Calculated properties

Q: What does PET-OMat-S (machine-learned potential) give for Ba2 N3 P1 in Cmcm?
A: The V/N is 17.7 Å³ per atom.

Q: What does PBEsol give for Ag3 Cd1 Hg2 P3 S12 in C2?
A: The V/N is 23.5 Å³ per atom.

Q: What does PBEsol give for Cs5AuAs2 in R-3m?
A: The V/N is 38.2 Å³ per atom.

Q: What does r2SCAN give for TaPtSi in Pnma?
A: The V/N is 15.1 Å³ per atom.

Q: What does MACE-MPA-0 (machine-learned potential) give for AgTlI2 in I4/mcm?
A: The V/N is 36.1 Å³ per atom.
In experiments on it, the volume is 33.30 Å³/atom (diffraction).

Q: What does PET-OMat-S (machine-learned potential) give for Mg1 Pb5 S3 Se3 in P4/mmm?
A: The V/N is 27.4 Å³ per atom.

Task: estimate the PET-OMat-S (machine-learned potential) result for Ba2 Bi2 S1 Y2 in I4/mmm.
Answer: V/N 35.6 Å³ per atom

Q: What does r2SCAN+D3(BJ) give for K4ZnSb2 in R-3m?
A: The V/N is 41.6 Å³ per atom.

Q: What does PBEsol give for LaPdNiSb2 in P4/nmm?
A: The V/N is 20.8 Å³ per atom.

Q: What does r2SCAN+SOC give for Ag1 Zn1 Zr4 in P4/mmm?
A: The V/N is 20.8 Å³ per atom.

Task: estimate the PBEsol result for CsCl-type VRu.
Answer: V/N 13.1 Å³ per atom
As measured, it has a volume of 13.37 Å³/atom (diffraction).

Q: What does MACE-MPA-0 (machine-learned potential) give for Ge2STe in P21/m?
A: The V/N is 24.5 Å³ per atom.

Task: estimate the SevenNet-0 (machine-learned potential) result for Fe2 Ge1 P1 Y1 in I4mm.
Answer: V/N 15.1 Å³ per atom

Q: What does r2SCAN+D3(BJ) give for S2 Te4 Zr3 in R3?
A: The V/N is 28.6 Å³ per atom.

Q: What does HSE06 give for Al1 Ga1 Mg1 S2 Se1 Te1 in P1?
A: The V/N is 25.5 Å³ per atom.

Q: What does r2SCAN give for Au2 Ge1 O3 in Cc?
A: The V/N is 15.4 Å³ per atom.

Task: estimate the r2SCAN result for Ir3 V1 in P63/mmc.
Answer: V/N 13.8 Å³ per atom
When Ir3 V1 (Pm-3m) is measured, the volume is 13.85 Å³/atom (diffraction).

Q: What does r2SCAN give for NdTeCl in P4/nmm?
A: The V/N is 27.4 Å³ per atom.

Q: What does PBEsol give for D019 MoRh3 in P63/mmc?
A: The V/N is 13.8 Å³ per atom.
In the lab, it shows a volume of 14.02 Å³/atom (diffraction).

Q: What does PBEsol give for tetragonal Heusler Rh2CoSb?
A: The V/N is 14.2 Å³ per atom.

Q: What does r2SCAN give for Ba8 I4 S1 Se1 Te2 in Immm?
A: The V/N is 40.4 Å³ per atom.

Q: What does r2SCAN give for Al1 As2 Ga2 P1 in C2/m?
A: The V/N is 18.0 Å³ per atom.

Task: estimate the r2SCAN result for Ba1 Bi1 Hg1 K1 in F-43m.
Answer: V/N 37.2 Å³ per atom

Task: estimate the PBEsol result for Ag2 Ba2 Co1 O2 Se2 in I4/mmm.
Answer: V/N 19.0 Å³ per atom
Experimentally, it has a volume of 19.85 Å³/atom (298 K, diffraction).